Calculated properties

crystal & space group & case & theory & volume [Å³ per atom] & observed \\
\hline
LiNbO3-type ZnGeO$_3$ & - & - & HSE06 & 9.5 & - \\
ordered Ti$_{0.2}$Zr$_{0.8}$ & I4/m & - & PET-OMat-S (machine-learned potential) & 22.1 & - \\
L12 MnNi$_3$ & - & -0.8% (001) biaxial strain & HSE12s & 12.7 & unstrained MnNi3 (Pm-3m): volume 11.60 Å³/atom (diffraction) \\
SrHfIrAl & F-43m & - & SCAN & 18.7 & - \\